DFT (PBEsol) gives the (100) CuYO3 surface (space group Pnma) (6.2 Å film) an electron affinity χ of 5.7 eV.
MS-B86bl gives the (010) Cd3Mg2S2Se3 surface (space group Cm) (6.3 Å film) an electron affinity χ of 3.4 eV.
rev-vdW-DF2 predicts that the (010) Al2CuSe3I surface (space group Cm) (7.8 Å film) has an ionization potential of 5.2 eV.
DFT (PBEsol) predicts that Sn2V5Ti (space group P-4m2) has a density of states N(E) averaged over approximately EF ± 0.4 eV of 1.366 states/eV per atom.
r2SCAN meta-GGA gives Ba substituting for K (6-fold site) in NaK2BP2 (space group C2/m) (1 in 12) a calculated largest spacing between adjacent energy levels near the Fermi level of 1.809 eV and a calculated energy separation between the highest filled and lowest empty states of 0.141 eV.
DFT (PBEsol) gives ZnRhSr (space group Pnma) a volume of 20 Å³/atom.
DFT (PBEsol) gives the (100) MoWVGe6 surface (space group Fmm2) (7.0 Å film) a density of states N(E) averaged over approximately EF ± 0.2 eV of 0.772 states/eV per atom, a spin polarization around the Fermi energy of -3.55 % and a highest spin moment of any atom of 1.304 Bohr magnetons.
r2SCAN meta-GGA gives Mg2Fr4SeS3 (space group Cm) a harmonic mean of the directional hole effective masses of 1.529 m0 and an enthalpy of mixing ΔH_mix from the Ibam end members Fr2MgS2 and Fr2MgSe2 of 1.148 meV/atom.
DFT (PBEsol) gives Cr4AlGeC2 (space group P-6m2) a heat of formation of -0.2 eV atom⁻¹.
HSE06 hybrid DFT gives S substituting for As (site 2 of 3) in In6As5Sb (space group P-1) (1 in 10) (remark: doubtful: it includes the strain energy of another functional's geometry) an energy of substitution of -1.0 eV.
PBE0 predicts that tetragonal TiSrO3 has a calculated largest spacing between adjacent energy levels near the Fermi level of 4.133 eV and a calculated energy separation between the highest filled and lowest empty states of 4.133 eV. As measured, it has a band gap of 3.26 eV (perovskite, single crystal, 3 K, optical absorption).
r2SCAN meta-GGA predicts that Rb3CsOBr2 (space group Immm) has a volume of 39 Å³/atom.
r2SCAN meta-GGA gives the (101) surface of BaAl2Ge2 (space group I4/mmm) (4.0 Å film) an electron affinity χ of 4.2 eV.
HSE06 hybrid DFT predicts that Ge substituting for Mo in beta-MoZnO4 (1 in 4) has a calculated largest spacing between adjacent energy levels near the Fermi level of 2.363 eV, a calculated energy separation between the highest filled and lowest empty states of 2.363 eV, a cell spin magnetic moment of 2 Bohr magnetons and a highest spin moment of any atom of 0.833 Bohr magnetons. As measured, undoped MoZnO4 (P2/c) has a band gap of 3.17 eV (powder, diffuse reflectance).
HSE06 hybrid DFT gives the (001) CoNbGe surface (space group Pnma) (14.2 Å film) a WF of 3.9 eV.
HSE06 hybrid DFT predicts that the (110) Cu3SrGe2 surface (space group C2/m) (11.6 Å film) has a WF of 3.4 eV.
DFT (PBEsol) gives beta-cristobalite SiO2 (space group I-42d) a median of the optical transition energies of 12.83 eV.
DFT (PBEsol) gives the (010) surface of InSeO3F (space group P-1) (12.4 Å film) an electron affinity χ of 4.5 eV.
r2SCAN+D3(BJ) predicts that a neutral missing In atom (site 1 of 5) in Ga3In5Se4S4 (space group P3m1) (48-atom cell, from the pure elements) (remark: doubtful: it includes the strain energy of another functional's geometry) has a formation energy E_f of 2.8 eV.
DFT (PBEsol) gives the (10-11) surface of Cu2SnP2 (space group P-3m1) (11.8 Å film) a surface energy σ of 0.6 J m⁻².
r2SCAN+SOC gives BaRh2In (space group R-3m) (remark: doubtful: it includes the strain energy of another functional's geometry) a heat of formation of -0.4 eV atom⁻¹.
r2SCAN meta-GGA predicts that a neutral missing As atom in Ba4AsSe2 (space group P21/m) (28-atom cell) has an average outward displacement of the defect's nearest neighbors of 0.114 Å and a maximum displacement of a host atom from its unrelaxed position of 0.284 Å.
TASK gives ZnPdLa2O6 (space group R-3) a calculated largest spacing between adjacent energy levels near the Fermi level of 1.884 eV and a calculated energy separation between the highest filled and lowest empty states of 1.884 eV.
HSE06 hybrid DFT gives HgPb4SnSe6 (space group C2) (remark: doubtful: it includes the strain energy of another functional's geometry) a heat of formation of -0.5 eV atom⁻¹.